First-principles data

Ba2ZrTiO6 (P4/mmm); DFT-LDA; calculated energy gap: 2.25 eV [expt.: Ba2ZrTiO6 (alloy, Pm-3m): band gap 3.3 eV (diffuse reflectance)]
monoclinic HgSiO3 (C2/m); vdW-DF; average electron effective mass: 0.31 m_e
Sc3Al2BN6 (C2/m); r2SCAN meta-GGA (remark: doubtful); average electron effective mass: 0.53 m_e
rhombohedral BiGaSb2Te6 (R3m); r2SCAN+rVV10; calculated energy gap: 0.00 eV